DFT results

alpha-PbO2 (Pbcn), (100) biaxial strain, ε = +2%; LDA (remark: doubtful: it relaxed to a cell whose proportions differ from the given one's by over 8%); average volume per atom: 13 Å³/atom; vs measured: unstrained PbO2 (Pbcn): volume 13.49 Å³/atom (diffraction)
TaAg3 (Pm-3m); PBE; average volume per atom: 18 Å³/atom
SrPCl (I4mm); MACE-MPA-0 (machine-learned potential); average volume per atom: 29 Å³/atom
Mg2Zn2S3Se (P3m1); PBEsol; average volume per atom: 22 Å³/atom
BaFe2PAs (I4mm), +3.6% uniaxial strain along [110]; PET-OMat-S (machine-learned potential); average volume per atom: 19 Å³/atom
Sn2Si3 (Imm2), +1% biaxial strain in the (100) plane; GFN1-xTB (tight binding); average volume per atom: 26 Å³/atom
NbWSe3Te (P3m1), (0001) biaxial strain, ε = -1.5%; r2SCAN+rVV10; average volume per atom: 22 Å³/atom
Ta3AlC2 MAX phase; r2SCAN; average volume per atom: 13 Å³/atom; vs measured: volume 13.32 Å³/atom (293 K, diffraction)
NaAgCl2 (P-3m1), (0001) biaxial strain, ε = -2.25%; PBEsol; average volume per atom: 21 Å³/atom
TaPtSi2 (P4/mmm); AM05; average volume per atom: 14 Å³/atom
In5Sb4Bi (R3m); PET-OMat-S+D3(BJ) (machine-learned potential); average volume per atom: 36 Å³/atom
Ti2PdNiSi4 (Pm); MACE-MPA-0 (machine-learned potential) (remark: doubtful: it relaxed to a cell whose proportions differ from the given one's by over 8%); average volume per atom: 15 Å³/atom
InGaN2 (P3m1); PBE; average volume per atom: 14 Å³/atom
SbScSe2Te (R3m); LDA; average volume per atom: 25 Å³/atom
hexagonal MoP; PBEsol; average volume per atom: 14 Å³/atom; vs measured: volume 14.35 Å³/atom (diffraction)
Sn7Si9 (R3m); LDA; average volume per atom: 25 Å³/atom